DFT results

| compound | space group | method | remark | result | measured |
|---|---|---|---|---|---|
| CoSnSb | F-43m | r²SCAN | - | density of states at the Fermi level 0.51 per eV per atom | - |
| Cs₃KAu₂Sb₂ | Pm | r²SCAN+rVV10 shifted to the HSE06 gap | - | refractive index n (λ → ∞) 2.69; electronic contribution to the dielectric constant 7.22; optical constant n at 589 nm 3.55; Δn (long-wavelength limit) 0.494; double refraction for 589 nm light 1.431; direct-transition absorption onset at α = 1 × 10⁴ cm⁻¹ 1.64 eV | - |
| Heusler Fe₂TiSn | Fm3̄m | r²SCAN | - | Θ_CW 551 K | - |
| Zr₂RhAu₃ | P4mm | r²SCAN | - | d_NN(Zr–Au) 2.80 Å; d_NN(Zr–Rh) 2.82 Å; d_NN(Rh–Au) 2.85 Å; distance between nearest gold atoms 2.89 Å | - |
| Fe₃Zn₄ | I4/mmm | r²SCAN | - | mean Bader atomic volume of iron 12.5 Å³; mean Bader atomic volume of zinc 13.2 Å³ | - |
| Fe₂CrGe | F4̄3m | r²SCAN | - | magnetization 0.46 T; DOS spin polarization at E_F 47 % | - |
| AgRuF₇ | P2₁/c | r²SCAN | - | compression modulus 17 GPa | - |
| LaAu2Ga | P63/mmc | r²SCAN | - | resistivity–mean free path product along the worst axis 22.8 ×10⁻¹⁶ Ω m² | - |
| Ba₈Sc | I4/mmm | r²SCAN | - | crystal density 3.54 g/cc | - |
| VPO₄ | Cc | r²SCAN+U | - | V/N 9.9 A^3/atom | VPO4 (Cmcm): volume = 10.65 Å³/atom (diffraction) |
| Ru₂Zn₂P | P4/mbm | r²SCAN | - | ε″ (interband, 0.5 eV) 30; ε″ (interband, 0.75 eV) 26; ε″ (interband, 1 eV) 12; ε″ (interband, 1.25 eV) 9.3; ε″ (interband, 1.5 eV) 9.4; ε″ (interband, 2 eV) 16 | - |
| CrRh₆Pt | P4/mmm | r²SCAN | - | compression modulus 250 GPa | - |
| C₅H₃N₃ | P2₁2₁2₁ | r²SCAN+rVV10 | - | energy separation between the two highest valence bands 0.00 eV | - |
| CoAu₂Sn₆ | P2₁/c | r²SCAN | - | partial DOS of Co 3d states at E_F per eV and Co atom 0.94; partial DOS of Au 5d states at E_F per eV and Au atom 0.10; partial DOS of Sn 5s states at E_F per eV and Sn atom 0.086; partial DOS of Sn 5p states at E_F per eV and Sn atom 0.38 | - |
| MnRhPuO₆ | C2/c | r²SCAN+U | - | hull distance 158 meV atom⁻¹; crystal density 8.02 g/cc; SOC-corrected formation energy -2.080 eV/atom | - |
| Pd₃Cu₂Zn | P3̄m1 | r²SCAN | - | compression modulus 170 GPa | - |
| Ba₂AgAu₃ | Fmmm | r²SCAN | - | d_NN(Ag–Au) 2.77 Å; d_NN(Ba–Au) 3.49 Å | - |
| Ni4IrGa5 | P4/mmm | r²SCAN | - | d_NN(Ni–Ga) 2.50 Å; d_NN(Ir–Ga) 2.61 Å | - |
| IrAgIn₄ | I4/mcm | r²SCAN | - | Drude plasma frequency 4.63 eV; root-mean-square Fermi velocity 6.13 ×10⁵ m/s; resistivity–mean free path product (ρλ) 15.3 ×10⁻¹⁶ Ω m²; minimum plasma energy ħω_p 3.86 eV; ω_p,max 4.97 eV; ρ_0λ along the best axis 13.7 ×10⁻¹⁶ Ω m² | - |
| K3Sc2PaSe6 | C2/m | r²SCAN+rVV10 | - | V/N 27.0 A^3/atom | - |
| C₁₄H₁₄N₄ | P1̄ | r²SCAN+rVV10 | - | V/N 9.0 A^3/atom | volume = 9.45 Å³/atom (110 K, diffraction) |
| SrZrN₂ | R3̄m | r²SCAN | - | average electron effective mass 0.30 m₀ | - |
| CsLaMnTe₃ | Cmcm | r²SCAN+rVV10 | - | heat of formation -1.38 eV/atom | - |
| SrMg₆Sn₆ | Immm | r²SCAN | - | mean Bader atomic volume of strontium 20.1 Å³; mean Bader atomic volume of magnesium 7.6 Å³; mean Bader atomic volume of tin 43.6 Å³ | - |
| CeThS₄ | P4/mmm | r²SCAN | - | cerium 5d occupation number per atom 2.0; cerium 4f occupation number per atom 1.1; Ce 4f-band center vs. VBM (occupied states) -0.84 eV; thorium 6d occupation number per atom 2.2; thorium 5f occupation number per atom 0.7; Th 5f-band center vs. VBM (occupied states) -1.31 eV | - |
| AcNbVO6 | C2 | HSE | - | calculated bandgap energy 3.01 eV | - |
| Pd3CuAl2 | P4/mmm | r²SCAN | metallic, and in good metals electrons carry most of the heat | B/G 4.44; longitudinal elastic wave velocity (v_l) 5.04 km/s; transverse speed of sound 2.10 km/s; mean sound velocity v_m 2.38 km/s; Θ_D 295 K; κ_L,min 0.89 W m-1 K-1 | - |
| cubic Ag₃PO₄ | - | r²SCAN | - | silver 4d occupation number per atom 9.9; Ag 4d-band center vs. VBM (occupied states) -2.26 eV; phosphorus 3p occupation number per atom 1.1; P 3p-band center vs. VBM (occupied states) -6.41 eV; oxygen 2p occupation number per atom 5.1; O 2p-band center vs. VBM (occupied states) -4.32 eV | - |
| CsCu₃TiSe₄ | P2₁/m | r²SCAN+rVV10 | - | rigidity modulus 12.2 GPa; E-modulus 32.1 GPa; Poisson's ratio ν 0.31; crystal density 5.29 g/cc; B 25.7 GPa; universal anisotropy 4.9 | - |
| C32H22As2N4O2 | P-1 | r²SCAN+rVV10 | - | magnitude of the O quadrupole coupling constant 7.79 MHz; frequency of the uppermost O NQR line 2.28 MHz | - |
| K₃PdF₆ | P2₁/c | r²SCAN | - | compression modulus 38 GPa | - |
| AgMnAuO₄ | Imma | r²SCAN+U | - | single-crystal elastic constant C11 212 GPa; single-crystal elastic constant C12 69.2 GPa; single-crystal elastic constant C13 83.4 GPa; single-crystal elastic constant C22 182 GPa; single-crystal elastic constant C23 132 GPa; single-crystal elastic constant C33 192 GPa | - |